First-principles data

| crystal | space group | system | functional | remark | result | experiment |
|---|---|---|---|---|---|---|
| MnCo2Al4 | P4/mmm | - | r²SCAN+DMFT at 600 K with a fixed double counting | - | resistivity's change with a tenth of the assumed scattering rate 32 %; paramagnet's electronic thermal conductivity at 600 K by DMFT 13.3 W/(m K) | - |
| wurtzite-derived orthorhombic ZnSnN2 | Pna21 | - | BSE on r²SCAN | - | linear dichroism of the N K edge 1.73 Mb; depth of the N K edge's first peak under the conduction band by the Bethe-Salpeter equation -2.1 eV | - |
| CaNdYBeO5 | Pna21 | - | a fit to the RPA's screening (on r²SCAN's bands) | - | inverse range of the screening 1.45 Å⁻¹ | - |
| ordered Ba0.25Sr0.75O | Cmmm | - | r2SCAN meta-GGA | - | energy of formation -2.90 eV per atom | - |
| Sc6SbSe5 | C2/m | wavelength: 633, thickness: 10 | PBEsol, from the optical spectrum | - | plasma energy of the free electrons 3.97 eV | - |
| Ca2Cd5 | Ibam | (110) facet | r2SCAN meta-GGA | - | surface energy 0.60 J/m² | - |
| Fe3Si | Pm-3m | - | r2SCAN meta-GGA | - | largest atomic moment 2.65 μB; magnetisation 1.90 T; size of the spin polarisation at Fermi level 5 %; lead of parallel spins over the best other order 131 meV per magnetic atom | Fe3Si (DO3 ordered, Fm-3m): ordered moment = 1.35 μB (for Fe, polarized neutron diffraction); Fe3Si (Fm-3m): saturation magnetisation = 1.24 T |
| ordered ZnTe0.25S0.75 | Pmn21 | - | r²SCAN+rVV10 | - | lattice thermal conductivity in its best direction at 300 K by the Boltzmann equation in r2SCAN 17.49 W/(m K) | - |
| CuPt-ordered Ga0.5Al0.5As | - | - | ensemble Monte Carlo (on r²SCAN's valleys corrected by HSE06) | - | fall of the electrons' velocity between the field of its maximum and twice that field 28 %; maximum drift velocity of electrons 1.80 10⁷ cm/s; field at which electrons reach 90% of their maximum velocity 5.1 kV/cm; electron mobility along the field by Monte Carlo 5100 cm²/(V s); field at the electrons' peak velocity 7.5 kV/cm; mean energy of electrons at 100 kV/cm 0.542 eV | - |
| antiperovskite Sc3AlC | Pm-3m | - | r2SCAN meta-GGA | - | mean absorption of a small sphere in water from 400 to 700 nm 10.2 μm² per μm³ | - |
| Ca8Ni | Fm-3m | - | r2SCAN meta-GGA | the magnetic order is undecided | net moment 0.05 μB per atom | - |
| defect chalcopyrite ZnGa2Te4 | - | - | Boltzmann equation in r²SCAN | - | share of the lattice thermal conductivity that is tunnelling between modes at 300 K by the Boltzmann equation in r2SCAN 0.71 %; ratio of the best direction's lattice thermal conductivity to the worst's at 300 K by the Boltzmann equation in r2SCAN 1.15; lattice thermal conductivity in its worst direction at 300 K by the Boltzmann equation in r2SCAN 5.44 W/(m K); mean width of the phonons, as a share of their frequency, at 300 K by the Boltzmann equation in r2SCAN 0.81 %; mean lattice thermal conductivity at 300 K by the Boltzmann equation in r2SCAN 5.72 W/(m K); mean lattice thermal conductivity in r2SCAN at 300 K in grains of 20 nm 1.46 W/(m K) | - |
| wurtzite-derived Mg2SbN3 | - | - | r2SCAN meta-GGA | - | density 4.35 g/cm³; energy above competing phases -14 meV/atom; cohesive energy 3.92 eV/atom | - |
| CuGeAsS | Pmn21 | temperature: 300 | HSE06 hybrid DFT | - | lattice thermal conductivity along c at 300 K by the Boltzmann equation in HSE06 8.26 W/(m K) | - |
| Ti3MoRh | Cmcm | - | r2SCAN meta-GGA | the magnetic order is undecided | net moment 0.00 μB per atom | - |
| CdZn2Se3 | Cc | - | DD-r²SCANH with spin-orbit coupling | - | calculated band gap 2.33 eV | - |
| BiSnSbO6 | P312 | - | r2SCAN meta-GGA | - | lattice thermal conductivity along a at 300 K by the Boltzmann equation in r2SCAN 6.51 W/(m K); lattice thermal conductivity along b at 300 K by the Boltzmann equation in r2SCAN 6.51 W/(m K); lattice thermal conductivity along c at 300 K by the Boltzmann equation in r2SCAN 5.03 W/(m K); free path beyond which half of the heat is carried at 300 K by the Boltzmann equation in r2SCAN 23.0 nm; mean lattice thermal conductivity with one isotope of each element at 300 K by the Boltzmann equation in r2SCAN 6.05 W/(m K); share of the heat-carrying phonons' scattering that is by four-phonon collisions at 300 K by the Boltzmann equation in r2SCAN 8.9 % | - |
| CuGe12Si16P3 | P1 | (010) facet | r2SCAN meta-GGA | - | surface energy 1.20 J/m² | - |
| TaW | Cmmm | (110) facet | r²SCAN+rVV10 | - | work function 4.53 eV | - |
| TaV2C2 | R-3m | - | Ziman's formula (on r²SCAN's electron-phonon coupling, with PBEsol's spin-orbit correction) | - | rise of the phonon-limited resistivity with temperature at 300 K in r2SCAN, with any correction for spin-orbit coupling 0.457 % per K | - |
| MgCdGe2P4 | I-4 | - | PBEsol, with HSE06's band energies | - | acoustic phonons' share of the holes' resistance, to the nearest 5% 10 %; momentum relaxation time of holes 81 fs; hole mobility along c, where the crystal is tetragonal, trigonal or hexagonal 400 cm²/(V s); hole mobility from full matrix elements, along the best axis 400 cm²/(V s); size of the Seebeck coefficient with 10¹⁸ holes per cm³, by that model 360 μV/K; holes' density-of-states mass on HSE06's bands 0.46 mₑ | - |
| double perovskite Sr2CrNbO6 | - | - | r2SCAN meta-GGA | - | density 5.65 g/cm³; energy above competing phases -66 meV/atom; cohesive energy 6.14 eV/atom | - |
| CaMn3Al9 | C2/m | - | r2SCAN meta-GGA | - | largest atomic moment 2.83 μB; magnetisation 0.00 T; size of the spin polarisation at Fermi level 0.00 %; lead of parallel spins over the best other order -13 meV per magnetic atom | - |
| AgZn(SeO4)2 | C2/m | - | r2SCAN meta-GGA | - | volume 13.3 Å³ per atom | - |
| wurtsalt ZnZrN2 | - | - | r²SCANh | - | net moment 0.00 μB per atom | - |
| Ba3CuZn3 | Imm2 | - | r2SCAN meta-GGA | - | energy of formation -0.13 eV per atom | - |
| BiScO4 | P2/c | - | r2SCAN meta-GGA | - | calculated band gap 1.53 eV | - |
| Ta10Al6B | P-31m | - | r2SCAN meta-GGA | - | bulk modulus 190 GPa | - |
| KAlTe2 | I4/mcm | gap: HSE06, wavelength: 589, thickness: 500 | r²SCAN with independent particles and HSE06's gap, at long wavelengths | - | long-wave refractive index by independent particles 2.33; long-wave birefringence by independent particles 0.193 | - |
| Y3Pt2Ga9 | Immm | - | r²SCAN, for the best-conducting or the mean polarisation | above a zero of ε1 at 1.02 eV that is too damped to count | energy of the lowest plasmon for the best-conducting or the mean polarisation 14.71 eV | - |
| Ba4Zn3Ga5 | P-6m2 | - | r2SCAN meta-GGA | - | bulk modulus 38 GPa | - |
| Zn3In2Te6 | R3 | - | DD-RSH-CAM with spin-orbit coupling | - | calculated band gap 1.54 eV | - |